First-principles data

Task: estimate the GGA-PBEsol result for AgAlCl₃Br in No. 1.
Answer: formation energy -1.16 eV atom⁻¹

Q: What does optB86b-vdW give for K2NiF4-type Ca2SiO4 in I4/mmm (+2% biaxial strain in the (100) plane)?
A: The volume is 11.0 Å3/atom.
As measured, unstrained Ca2SiO4 (P21/c) has a volume of 12.32 Å³/atom (diffraction).

Task: estimate the DFT-LDA result for L12-ordered Cu₃Ag (remark: without LO-TO splitting).
Answer: highest Γ-point phonon frequency 262 cm^-1

Task: estimate the AM05 result for CsBrF₂ in No. 166.
Answer: volume 24.9 Å3/atom